{"compound": "MgI2O6", "space_group": "P21, monoclinic", "system": "shear strain of +6.75% between the [010] and [001] directions", "method": "HSE06@PBE", "computed lowest direct bandgap [eV]": 4.835}
{"compound": "CdGeSb2Te5", "space_group": "P3m1, trigonal", "system": "(0001)-plane biaxial strain: -2.25%", "method": "WC", "computed energy band gap [eV]": 0.0}
{"compound": "NaAgClBr", "space_group": "R3m, rhombohedral", "system": "(0001)-plane biaxial strain: +3%", "method": "MACE-MPA-0 (machine-learned potential)", "lowest optical phonon frequency at Γ (imaginary shown as negative) [1/cm]": 34.18}
{"compound": "PbFCl-type CaFBr", "space_group": "P4/nmm, tetragonal", "method": "GW (G₀W₀@PBE)", "computed energy band gap [eV]": 7.7}
{"compound": "Y2InGaN4", "space_group": "R3m, rhombohedral", "method": "revTPSS", "effective mass of electrons [mₑ]": 0.33}
{"compound": "ordered Sn0.2Si0.8C", "space_group": "R3m, rhombohedral", "method": "DFT (PBE)", "computed energy band gap [eV]": 0.8}
{"compound": "NbP", "space_group": "I41md, tetragonal", "system": "pressure: 7.5 GPa", "experiment": "NbP (I41md) at ambient pressure: highest zone-centre phonon 391 cm⁻¹ (single crystal, Raman at room temperature)", "method": "LAK", "remark": "without LO-TO splitting", "ω_max(Γ) [1/cm]": 396}
{"compound": "MgY2NiAg", "space_group": "Cmmm, orthorhombic", "system": "(100)-plane biaxial strain: +3%", "method": "DFT (PBEsol)", "remark": "doubtful", "DOS near E_F (about ±0.2 eV) [states/eV per atom]": 0.795}
{"compound": "NiCu2Zn", "space_group": "P4/mmm, tetragonal", "method": "DFT (PBEsol)", "DOS near E_F (about ±0.2 eV) [states/eV per atom]": 0.289, "mean Fermi velocity ⟨v_F⟩ [10⁵ m/s]": 6.225}
{"compound": "RuCo2NiSi8", "space_group": "R3m, rhombohedral", "system": "-1% [0001] uniaxial strain", "method": "MACE-MPA-0 (machine-learned potential)", "strain energy [meV per atom]": 0.691, "uniaxial stress (tension positive) [GPa]": -1.639}
{"compound": "Al4HfC4", "space_group": "P-3m1", "method": "SevenNet-l3i5 (machine-learned potential)", "ΔH_f [eV per atom]": -0.3}
{"compound": "Mg2HgS2Se", "space_group": "P3m1", "method": "DFT (PBEsol)", "average volume per atom [Å^3/atom]": 25}
{"compound": "HoTb2Ni7B2", "space_group": "P63/mmc, hexagonal", "method": "DFT (PBE)", "cell length a [angstrom]": 5.070, "cell parameter along the c axis [angstrom]": 14.30}
{"compound": "ordered AlAs0.25Sb0.75", "space_group": "P-43m, cubic", "method": "r2SCAN meta-GGA", "harmonic average of the effective mass of holes over crystal directions [mₑ]": 0.208, "G_VRH [GPa]": 35.01, "E_Hill [GPa]": 87.85, "elastic stiffness c11 [GPa]": 92.34, "elastic stiffness c12 [GPa]": 43.36}
{"compound": "ordered Ge0.25Si0.75O2", "space_group": "C2, monoclinic", "system": "-1.5% [010] uniaxial strain", "method": "rigid-ion Morse (force field)", "strain energy [meV per atom]": 0.411, "uniaxial stress (tension positive) [GPa]": -0.619}
{"compound": "Ta3SbO10", "space_group": "Pmm2", "method": "MACE-MPA-0 (machine-learned potential)", "average volume per atom [Å^3/atom]": 14}